First-principles data

When the indium phosphide InP in P4$_{2}$/mnm is calculated with PET-OMat-S (machine-learned potential), the volume per atom is 27.9 Å^3/atom. In the lab, InP (F-43m) shows a volume of 25.03 Å³/atom (diffraction). When the strontium copper chromium arsenide SrCuCrAs$_{2}$ in I$\bar{4}$m2 is calculated with r2SCAN, the lattice constant a is 4.059 angstrom, the lattice parameter c is 12.46 angstrom, the density is 5.710 g/cm^3, the average nearest-neighbor distance ⟨d$_{NN}$⟩ is 2.641 angstrom and the shortest interatomic distance is 2.466 angstrom. We ran HSE06 on a neutral W vacancy in Mg2CoWO6 in R3 (40-atom cell) and found that its mean outward displacement of first-shell atoms from the defect site is 0.358 angstrom and its largest displacement of a host atom is 0.481 angstrom. When an Ir-on-Ru substitution (Ir$_\text{Ru}$) in yttrium ruthenium oxide Y$_{3}$RuO$_{7}$ in C222$_{1}$ (1 out of 4) is calculated with r2SCAN (remark: not the ground state; doubtful), the substitution energy E$_{sub}$ is 1.36 eV. When a P-on-Cu substitution (P$_\text{Cu}$) in orthorhombic Cu$_{2}$GeSe$_{3}$ in Imm2 (1 out of 10) is calculated with r2SCAN, the density of states within about 0.4 eV of the Fermi energy is 0.143 states/eV per atom. We ran r²SCAN+rVV10 on the (010) surface of HPbOI in Pnma (8.3 Å film) and found that its electron affinity (EA) is 2.24 eV. When the iridium gallium germanide IrGaGe$_{2}$ in Cmcm is calculated with r²SCAN+SOC, the volume per atom is 16.5 Å^3/atom. We ran BEEF-vdW on a (001) slab of scandium telluride ScTe$_{2}$ in Immm (13.5 Å slab) (remark: doubtful: it includes the strain energy of another functional's geometry) and found that its E$_{surf}$ is 1.17 J/m2. When intermetallic Mg$_{3}$IrCu$_{2}$ in P$\bar{3}$m1 is calculated with HSEsol, the density of states within about 0.4 eV of the Fermi energy is 0.256 states/eV per atom. We ran r2SCAN on a neutral C interstitial in AuAgSb in F-43m (24-atom cell) and found that its largest displacement of a host atom is 0.478 angstrom. We ran PBEsol on SrPuO4 in R-3m and found that its maximum atom-resolved spin moment is 2.000 μ_B. When a Na-on-Si substitution (Na$_\text{Si}$) in alpha-quartz SiO$_{2}$ in P3$_{2}$21 (5.56% Na doping) is calculated with LC-ωPBE (remark: doubtful: the cell's symmetry or starting geometry may have kept it from a lower structure), the calculated max. energy gap near E$_{F}$ is 5.577 eV, the calculated occupied-unoccupied gap is 5.577 eV, the net magnetic moment of the simulation cell (spin only) is 3 μ_B and the maximum atom-resolved spin moment is 0.734 μ_B. Measurements on undoped SiO2 (quartz, P3121) find a band gap of 9.0 eV (approximate). We ran r2SCAN on a (11$\bar{2}$0) slab of chromium nitride Cr$_{3}$N in P6$_{3}$22 (4.6 Å slab) and found that its E$_{surf}$ is 2.74 J/m2. We ran HSE06 on the P_O defect in LuSb2O4Cl in #123 (1-in-16 replacement) (remark: doubtful: the cells may differ in a second way, such as a distortion that only some of them made, so their differences needn't come from the stated change) and found that its calculated max. energy gap near E$_{F}$ is 1.487 eV and its calculated occupied-unoccupied gap is 1.487 eV. When a (001) slab of intermetallic V$_{4}$Al$_{5}$ in I4/mmm (7.1 Å slab) is calculated with LDA, the calculated bandgap is 0.00 eV. When a (100) slab of intermetallic TaZn$_{8}$ in I4/mmm (4.1 Å slab) is calculated with PBEsol, the density of states within about 0.2 eV of the Fermi energy is 0.644 states/eV per atom. When the (100) surface of Y2RhSn in P21/m (17.4 Å film) is calculated with r2SCAN, the vacuum work function is 3.82 eV. We ran mBEEF on a (001) slab of intermetallic HfAuIn in Cmcm (5.1 Å slab) (remark: doubtful: it includes the strain energy of another functional's geometry) and found that its E$_{surf}$ is 1.28 J/m2. When a neutral Ga vacancy (V$_\text{Ga}$) in GaAlAsSb in P$\bar{4}$m2 (32-site supercell, all Δμ = 0 relative to the elemental phases) is calculated with PBEsol, the ΔE$_{f}$ is 2.46 eV. When a (010) slab of intermetallic Ca$_{2}$GaAl$_{2}$ in C2/m (6.7 Å slab) is calculated with LDA, the vacuum work function is 3.49 eV. We ran r2SCAN on intermetallic Sc$_{3}$Zr in Pmmn and found that its lattice constant a is 5.134 angstrom, its unit-cell parameter b is 6.602 angstrom, its lattice parameter c is 5.729 angstrom, its density is 3.867 g/cm^3, its average nearest-neighbor distance ⟨d$_{NN}$⟩ is 3.186 angstrom and its average distance between Zr and its 12 nearest neighbours is 3.249 angstrom. When Ca4MgNbO6 in C2/m is calculated with PBEsol, the density of states within about 0.4 eV of the Fermi energy is 0.475 states/eV per atom and the mixing enthalpy with respect to C2/m Mg$_{5}$NbO$_{6}$ and C2/m Ca$_{5}$NbO$_{6}$ is 18.63 meV per atom. When Sn substituting for P (next to 3 Al and 1 Ga) in Ga5Al3N6P2 in Cm (1 in 4) is calculated with HSE06, the density of states within about 0.4 eV of the Fermi energy is 0.026 states/eV per atom. When intermetallic SrMgPt$_{2}$Zn in I$\bar{4}$m2 is calculated with MS-B86bl, the density of states within about 0.4 eV of the Fermi energy is 0.346 states/eV per atom.